Calculations on a sheet of hafnium zirconium selenide (HfZr2Se6) (space group P-31m) (number of layers: 2) with PBE0@PBE yield an electron affinity of 4.47 eV. In experiments on WS2 (R3m), the electron affinity is 3.62 eV (film, 1 layer, inverse photoemission with UPS). Calculations on a sheet of tungsten sulfide (WS2) (space group P63/mmc) (number of layers: 3) with DFT (PBEsol) yield an electron affinity of 4.05 eV. With DFT (PBE), we obtain for a neutral S-site vacancy in a sheet of gallium sulfide (GaS) (36-site supercell) an electron affinity of 4.80 eV. With PBE+D3(BJ), we obtain for a sheet of BiSbTe3 (space group R3m) (number of layers: 2) (remark: doubtful) an electron affinity of 4.38 eV. As measured, CuSbS2 (Pnma) has an electron affinity of 3.43 eV (XPS). With r²SCAN+rVV10, we obtain for the (100) surface of chalcostibite CuSbS2 (space group Pnma) (9.0-Å-thick slab) an electron affinity of 4.76 eV. With PBE+D4, we obtain for the (010) surface of Na2LiN3O6 (space group Imm2) (10.3-Å-thick slab) an electron affinity of 2.79 eV. Calculations on a sheet of tungsten molybdenum selenide (WMoSe4) (space group Pmma) (1 monolayer) with DFT-LDA yield an electron affinity of 4.08 eV. Calculations on a sheet of 1T-PtSe2 (space group P-3m1) (number of layers: 2) with PBE+D3(BJ) yield an electron affinity of 4.57 eV. Calculations on a sheet of ScGe2SbS5 (space group P3m1) (1 monolayer) with MS2 (remark: doubtful) yield an electron affinity of 5.67 eV. With DFT (PBEsol), we obtain for the (001) surface of MnWO4 (space group P2/c) (5.0 Å film) an electron affinity of 4.18 eV. With PBE0@PBE, we obtain for the (11-20) surface of indium aluminum antimonide (In2AlSb3) (space group P3m1) (6.8-Å-thick slab) an electron affinity of 4.11 eV. With LDA+U, we obtain for the (110) surface of β-Zn2V2O7 (15.1-Å-thick slab) an electron affinity of 5.22 eV. With DFT (PBE), we obtain for the (100) surface of Cd2ZnTe3 (space group Imm2) (8.9 Å film) an electron affinity of 3.65 eV. In the lab, Sb2Se3 (Pnma) shows an electron affinity of 4.15 eV. With PBE+D3(BJ), we obtain for a sheet of Sb2Se3 (space group Pnma) (1 monolayer) an electron affinity of 4.36 eV. With DFT-LDA, we obtain for the (11-20) surface of potassium zinc phosphide (K4ZnP2) (space group R-3m) (11.3-Å-thick slab) an electron affinity of 2.44 eV. With PBE+D3(BJ), we obtain for a sheet of Bi2Te2Se (space group R-3m) (number of layers: 3) an electron affinity of 4.64 eV. Calculations on the (11-20) surface of Al2CTe (space group R3m) (5.4-Å-thick slab) with PBE+D3(BJ) yield an electron affinity of 4.18 eV. With HSEsol, we obtain for a sheet of hafnium zirconium tin sulfide (HfZrSnS6) an electron affinity of 5.31 eV. When BN (cubic, F-43m) is measured, the electron affinity is -0.3 eV. Calculations on the (11-20) surface of w-BN (10.2-Å-thick slab) with HSE06@PBE yield an electron affinity of 2.09 eV. Calculations on the (010) surface of In4O3Te3 (space group Cm) (4.2-Å-thick slab) with r2SCAN meta-GGA yield an electron affinity of 4.02 eV. With HSE06 hybrid DFT, we obtain for the (010) surface of tantalum niobium oxide (TaNbO5) (space group Cm) (9.6-Å-thick slab) an electron affinity of 3.68 eV. Calculations on the (11-20) surface of Sn2GeSi (space group P3m1) (6.4 Å film, hydrogen-capped) with DFT (PBE) yield an electron affinity of 3.46 eV. With HSE06@PBE, we obtain for a (110) film of mercury telluride (HgTe) (≈7 Å thick, Te → Se substitution at the outermost Te sites) an electron affinity of 4.81 eV. Calculations on the (100) surface of lead tin selenide (PbSnSe2) (space group P4/nmm) (4.3-Å-thick slab) with DFT (PBE) yield an electron affinity of 3.43 eV. Calculations on the (11-20) surface of Al4BiAs2Sb (space group R3m) (6.4-Å-thick slab) with DFT (PBE) yield an electron affinity of 4.85 eV. With optB88-vdW, we obtain for the (10-10) surface of gallium aluminum indium nitride (Ga3AlIn2N6) (space group P31m) (9.9-Å-thick slab) an electron affinity of 4.26 eV. Experiment gives RbCl (Fm-3m) an electron affinity of 0.5 eV (film, photoelectric yield with synchrotron radiation). Calculations on the (110) surface of CsCl-type RbCl (11.0-Å-thick slab) with PBEsol+D3 yield an electron affinity of 0.41 eV. With PBEsol+D3, we obtain for a sheet of BiSb3Te6 (space group Pm) (1 monolayer) an electron affinity of 4.34 eV. Calculations on a (11-20) film of sodium yttrium fluoride (NaYF4) (around 8 Å thick, {110} surface in the parent cubic setting, substitutional Tl on the outermost Y sites) with DFT (PBEsol) yield an electron affinity of 4.15 eV. With DFT (PBE), we obtain for the (10-10) surface of indium gallium sulfide (InGaS3) (space group R32) (5.5-Å-thick slab) an electron affinity of 4.40 eV. With HSE06@PBE, we obtain for the (010) surface of SnSiO4 (space group Cmmm) (13.0-Å-thick slab) an electron affinity of 5.54 eV. With HSEsol, we obtain for the (10-10) surface of β-Sn3N4 (7.6-Å-thick slab) an electron affinity of 6.09 eV.